[DFT (LDA)] TaTiRu4Rh2 (space group P4/mmm): formation energy from the elements = -0.33 eV per atom
[DFT-PBEsol] HfPdGa2 (space group P4/mmm): Debye temperature (elastic) = 304.3 K
[HSE06+D3(BJ)] ScSb2Se2S2Br (space group C2/m), +1% uniaxial strain along [010]: lowest optical phonon frequency at Γ (imaginary shown as negative) = 51.71 cm⁻¹
[DFT (LDA)] YCdNS (space group R-3m): harmonic mean of the directional hole effective masses = 0.327 mₑ
[DFT-PBEsol] Cs2LiTlCl6 (space group Fm-3m), +1% biaxial strain in the (001) plane: lowest optical phonon frequency at Γ (imaginary shown as negative) = 34.47 cm⁻¹, direction-averaged optical dielectric constant = 3.518, directionally averaged long-wavelength refractive index = 1.875
[DFT-r2SCAN] N2H8AtCl (space group F-43m), pressure: 3 GPa: lattice parameter a = 8.047 Å, density ρ = 3.589 g/cm3, avg. NN distance r_NN = 1.268 Å, shortest bond length from H to its first coordination sphere = 1.031 Å, maximum first-shell H–neighbour separation r_max = 1.032 Å, relative change in volume ΔV/V_0 = -11.38 %
[HLE16] Mn3ZnS2Te2 (space group Pm): max. atomic spin moment m_s = 4.574 Bohr magnetons
[rMS-RPBEl] ZrIrPtNi (space group Pmmm): formation energy from the elements = -0.77 eV per atom
[DFT-PBEsol] Sb3GaAlAs5 (space group Cm): atomic volume = 22.5 Å^3/atom
[DFT-r2SCAN] BaBiS3 (space group Imma) (remark: without LO-TO splitting): highest phonon wavenumber at q = 0 (without LO–TO splitting) = 268 cm⁻¹
[SG4] TaAu (space group Cmme): formation energy from the elements = -0.12 eV per atom
[TM] CaLaSi2 (space group Amm2): formation energy from the elements = -0.72 eV per atom
[DFT-PBEsol] SrBa2Br5Cl (space group Cm): Debye temperature (elastic) = 162.0 K
[PET-MAD-S 1.6 (machine-learned potential)] BaAsF (space group Cmcm): formation energy from the elements = -2.62 eV per atom
[vdW-DF] wurtzite CdO (space group P63mc), +1% uniaxial strain along [1-100]: atomic volume = 17.8 Å^3/atom [experimental value: unstrained CdO (Fm-3m): volume 12.94 Å³/atom (diffraction)]
[DFT-r2SCAN] MoGaB4 (space group Immm): atomic volume = 9.0 Å^3/atom
[MACE-MPA-0 (machine-learned potential)] ZrAuGe2 (space group P4/nmm): C44 = 58.44 GPa, Voigt-Reuss-Hill Poisson ratio ν_VRH = 0.298, aggregate compressional wave velocity V_P = 4.671 km/s, polycrystalline shear wave velocity = 2.505 km/s, Debye temperature (elastic) = 316.2 K
[PET-OMAD-S (machine-learned potential)] Ca2RhSi (space group Amm2) (remark: without LO-TO splitting): highest phonon wavenumber at q = 0 (without LO–TO splitting) = 376 cm⁻¹
[DFT-r2SCAN] LiCd2AlSe4 (space group I-4), at 4 GPa: relative change in volume ΔV/V_0 = -7.174 %
[DFT-PBEsol] Nb3HfCN3 (space group I4mm): K_0 = 313 GPa
[DFT-r2SCAN] CdPtSn2O6 (space group Cmmm), uniaxially strained by +0.75% along [001] (remark: without LO-TO splitting): highest phonon wavenumber at q = 0 (without LO–TO splitting) = 725 cm⁻¹
[r2SCAN0] Mg2Cd2Te3S (space group Cm): atomic volume = 31.1 Å^3/atom
[DFT-HSE06] AgZn2GaSe4 (space group I-42m), +2.4% uniaxial strain along [110] (remark: without LO-TO splitting): highest phonon wavenumber at q = 0 (without LO–TO splitting) = 247 cm⁻¹
[DFT-PBEsol] MgCdSi2P4 (space group I-4), +1.2% biaxial strain in the (001) plane: lowest optical phonon frequency at Γ (imaginary shown as negative) = 83.59 cm⁻¹